Calculated properties

Task: estimate the HSEsol result for MnNi3Ga2 (P-3m1, trigonal) ((0001) biaxial strain, ε = +1.5%).
Answer: magnetic moment per atom 0.98 Bohr magnetons per atom

Q: What does DFT-r2SCAN give for Ni5AuPd2 (Cmmm)?
A: The magnetic moment per atom is 0.57 Bohr magnetons per atom.

Task: estimate the DFT-PBEsol result for FePt3 (I4/mmm).
Answer: magnetic moment per atom 0.94 Bohr magnetons per atom
Experimentally, FePt3 (disordered fcc, Fm-3m) has a saturation moment per atom of 1 μB (disordered by cold working, low temperature).

Task: estimate the LDA+U result for Ce2O2Se (P-3m1).
Answer: magnetic moment per atom 0.40 Bohr magnetons per atom

Task: estimate the HLE17 result for MnCo2Ga3 (P4/mmm, tetragonal).
Answer: magnetic moment per atom 0.71 Bohr magnetons per atom

Q: What does MS-PBEl give for MnGaGe (P4/nmm, tetragonal) ((100) biaxial strain, ε = -2.4%)?
A: The magnetic moment per atom is 0.74 Bohr magnetons per atom.
Experiment gives unstrained MnGaGe (P4/nmm) a net moment of 0.553 μB/atom (at 4.2 K, from the saturation magnetisation).

Q: What does SOGGA11 give for FeIn (Cmmm)?
A: The magnetic moment per atom is 1.00 Bohr magnetons per atom.

Q: What does DFT-PBEsol give for CoV (Pm-3m, cubic)?
A: The magnetic moment per atom is 0.91 Bohr magnetons per atom.

Q: What does PBEsol+SOC give for MnV4W (F-43m, cubic)?
A: The magnetic moment per atom is 0.28 Bohr magnetons per atom.

Task: estimate the r2SCAN+rVV10 result for CsCl-type MnPd (remark: not the ground state).
Answer: magnetic moment per atom 2.28 Bohr magnetons per atom

Task: estimate the DFT-HSE06 result for Mn2CoSn (F-43m, cubic).
Answer: magnetic moment per atom 2.26 Bohr magnetons per atom
Experimentally, it has a saturation moment per atom of 0.745 μB (polycrystal, 5 K, SQUID).

Q: What does optB86b-vdW give for B20 MnSi (P213) (+1.5% biaxial strain in the (001) plane)?
A: The magnetic moment per atom is 0.49 Bohr magnetons per atom.
When unstrained MnSi (B20, P213) is measured, the saturation moment per atom is 0.2 μB (spontaneous moment per Mn; helimagnetic in zero field).

Task: estimate the DFT-PBEsol result for TaFe3Ni2 (Fmm2, orthorhombic).
Answer: magnetic moment per atom 1.20 Bohr magnetons per atom

Q: What does DFT-HSE06 give for CsCl-type CoSi?
A: The magnetic moment per atom is 0.48 Bohr magnetons per atom.

Task: estimate the DFT-HSE06 result for hexagonal CsVCl3 (P63/mmc, hexagonal) (remark: not the ground state).
Answer: magnetic moment per atom 0.60 Bohr magnetons per atom

Task: estimate the DFT-PBEsol result for K2MnCl4Br2 (I4/mmm) (+2.4% biaxial strain in the (001) plane).
Answer: magnetic moment per atom 0.33 Bohr magnetons per atom

Task: estimate the DFT (LDA) result for CoCuPt8 (Cmmm).
Answer: magnetic moment per atom 0.28 Bohr magnetons per atom

Task: estimate the DFT-r2SCAN result for Sc2CrMn2Fe (C2/m, monoclinic) (remark: doubtful).
Answer: magnetic moment per atom 0.57 Bohr magnetons per atom

Task: estimate the DFT-HSE06 result for MnFeAuAl3 (I4/mmm) (remark: doubtful: it relaxed to a cell whose proportions differ from the given one's by over 8%).
Answer: magnetic moment per atom 1.00 Bohr magnetons per atom

Task: estimate the r2SCAN+rVV10 result for PdNi (R-3m).
Answer: magnetic moment per atom 0.59 Bohr magnetons per atom

Task: estimate the MS1 result for NaDyS2 (R-3m, rhombohedral) ((11-20) biaxial strain, ε = -2%).
Answer: magnetic moment per atom 1.25 Bohr magnetons per atom

Q: What does r2SCAN+rVV10 give for Na2MnSnS4 (I-4, tetragonal) ((001) biaxial strain, ε = +3%) (remark: doubtful: it relaxed to a cell whose proportions differ from the given one's by over 8%)?
A: The magnetic moment per atom is 0.00 Bohr magnetons per atom.

Q: What does WC give for NiCu3 (Pm-3m, cubic) (at the lattice parameters of PtCu3)?
A: The magnetic moment per atom is 0.00 Bohr magnetons per atom.

Task: estimate the DFT-PBEsol result for ScRhNi2 (P4/mmm) (on the lattice of ScRhPt2).
Answer: magnetic moment per atom 0.23 Bohr magnetons per atom

Task: estimate the WC result for MnRu3Ga2 (P-3m1) (on the lattice of MnNi3Ga2).
Answer: magnetic moment per atom 0.39 Bohr magnetons per atom

Task: estimate the HSE03 result for PdNi2Ga (P4/mmm, tetragonal) (at the lattice parameters of PdNi2Al).
Answer: magnetic moment per atom 0.32 Bohr magnetons per atom

Task: estimate the DFT-PBEsol result for Ca3ZnV2O8 (R-3m, rhombohedral).
Answer: magnetic moment per atom 0.14 Bohr magnetons per atom

Task: estimate the DFT (LDA) result for Sr2ScRuO6 (Fm-3m, cubic) (remark: not the ground state).
Answer: magnetic moment per atom 0.14 Bohr magnetons per atom

Task: estimate the DFT-HSE06 result for K2CoF2Br2 (C2/m, monoclinic) ((001) biaxial strain, ε = +1%).
Answer: magnetic moment per atom 0.43 Bohr magnetons per atom

Task: estimate the DFT-HSE06 result for Sc4HfZrCo6 (I4/mmm, tetragonal).
Answer: magnetic moment per atom 0.21 Bohr magnetons per atom

Q: What does AM05 give for TaRuPt4 (F-43m, cubic)?
A: The magnetic moment per atom is 0.18 Bohr magnetons per atom.

Task: estimate the B3LYP result for MoVTe4 (P-6m2) (-4.5% uniaxial strain along [1-100]).
Answer: magnetic moment per atom 0.17 Bohr magnetons per atom